First-principles data

* Ti2CuAl5 in Cmmm: EAM (force field) volume per atom 16.4 Å3/atom
* fcc copper: EAM (force field) volume per atom 12.0 Å3/atom; vs experimental value: volume 11.60 Å³/atom (diffraction)
* ordered Ta₀.₅Nb₀.₅Pt₄ in P4/m: GGA-PBEsol volume per atom 15.3 Å3/atom
* InAl₄NPAs₃ in Cm: r2SCAN+SOC volume per atom 20.5 Å3/atom